{"formula": "ReTe2", "sg": "P-1", "xc": "r2SCAN+rVV10", "V/N [Å^3/atom]": 26}
{"formula": "fcc Ca", "sg": "Fm-3m", "xc": "r2SCAN+rVV10", "bulk modulus B [GPa]": 18, "experiment": "bulk modulus 17.6 GPa"}
{"formula": "tetragonal Ruddlesden–Popper Ca3Mn2O7", "xc": "DFT (r2SCAN)", "elastic shear modulus [GPa]": 104, "Young's modulus [GPa]": 261}
{"formula": "C2A", "sg": "Ima2", "xc": "hybrid DFT (HSE06)", "HSE06 Fermi surface complexity factor for electrons": 1, "HSE06 electron effective mass along the lightest direction [m_e]": 0.47, "HSE06 electron effective mass along the heaviest direction [m_e]": 0.50, "min[E_CB2(k) − E_CB1(k)] for k near the CBM (HSE06) [eV]": 1.98, "assured electron complexity factor (HSE06)": 1, "assured electron density-of-states effective mass (HSE06) [m_e]": 0.48}
{"formula": "Y3Si6N11(101) slab", "sg": "P4bm", "xc": "DFT (r2SCAN)", "remark": "may be polar", "surface energy γ [J m⁻²]": 2.2}
{"formula": "PdAl7W12O48", "sg": "P1", "xc": "DFT (r2SCAN)", "remark": "the magnetic order is undecided", "total magnetic moment per atom [Bohr magnetons per atom]": 0.0}
{"formula": "chalcopyrite BeSiAs2", "xc": "G0W0 from r2SCAN (with r2SCAN's spin-orbit coupling added)", "calculated Eg^dir (G0W0+SOC) [eV]": 1.86, "smallest vertical gap minus band gap by single-shot GW including spin-orbit effects [eV]": 0.05}
{"formula": "Sc2TaC3", "sg": "Immm", "case": "(010) surface", "xc": "DFT (r2SCAN)", "surface energy γ [J m⁻²]": 1.6}
{"formula": "K3La(PO4)2", "sg": "P21/m", "xc": "hybrid DFT (HSE06)", "calculated direct band gap [eV]": 6.84}
{"formula": "K3Sc(PO4)2", "sg": "P-3m1", "xc": "DD-r2SCANH", "calculated band gap [eV]": 8.5}
{"formula": "H-type lanthanum pyrosilicate", "xc": "DFT (r2SCAN)", "V/N [Å^3/atom]": 13, "experiment": "volume 13.17 Å³/atom (diffraction)"}
{"formula": "Ba2Ge", "sg": "Pnma", "xc": "r2SCAN+rVV10", "calculated density [g/cm^3]": 5.05, "energy relative to the most stable decomposition products [meV per atom]": -68, "cohesive energy [eV per atom]": 3.50}
{"formula": "rock-salt zirconium(III) nitride", "sg": "Fm-3m", "xc": "r2SCAN+rVV10", "average surface energy of the equilibrium crystal shape [J m⁻²]": 1.97, "dominant facet family's share of the equilibrium crystal shape (ECS) area [%]": 83, "equilibrium morphology flatness": 1, "elongation of the equilibrium crystal shape": 1, "Wulff crystal sphericity": 0.85, "formation energy E_f of 5 nm NPs [eV per atom]": -1.811}
{"formula": "wurtzite-kesterite AZTS(032) slab", "xc": "DFT (r2SCAN)", "remark": "perhaps lowered by a distortion", "surface energy γ [J m⁻²]": 0.4}
{"formula": "Nb8BC7", "sg": "Fm-3m", "case": "no spin", "xc": "DFT (r2SCAN)", "V/N [Å^3/atom]": 11}
{"formula": "V6C5", "sg": "P3112", "xc": "DFT (PBEsol)", "total magnetic moment per atom [Bohr magnetons per atom]": 0.0}